Computed values

[GGA-PBEsol] CTGS (CTGS): compression modulus = 108 GPa
[PBE+D3] fcc iridium (Fm-3m): compression modulus = 376 GPa; vs measured: bulk modulus = 355 GPa (fcc)
[BEEF-vdW] Ti5Si3 (P63/mcm): compression modulus = 143 GPa; vs measured: bulk modulus = 140 GPa (single crystal, Hill average of elastic constants measured by resonance)
[vdW-DF-cx] orthorhombic chrome carbide: compression modulus = 343 GPa; vs measured: bulk modulus = 319 GPa (polycrystal, ultrasonic interferometry)